At the r2SCAN level, O5SiSr3 (I4/mcm, tetragonal) shows a volume per atom of 14.2 A^3/atom. Measurements on O5SiSr3 (P4/ncc) find a volume of 14.45 Å³/atom (diffraction).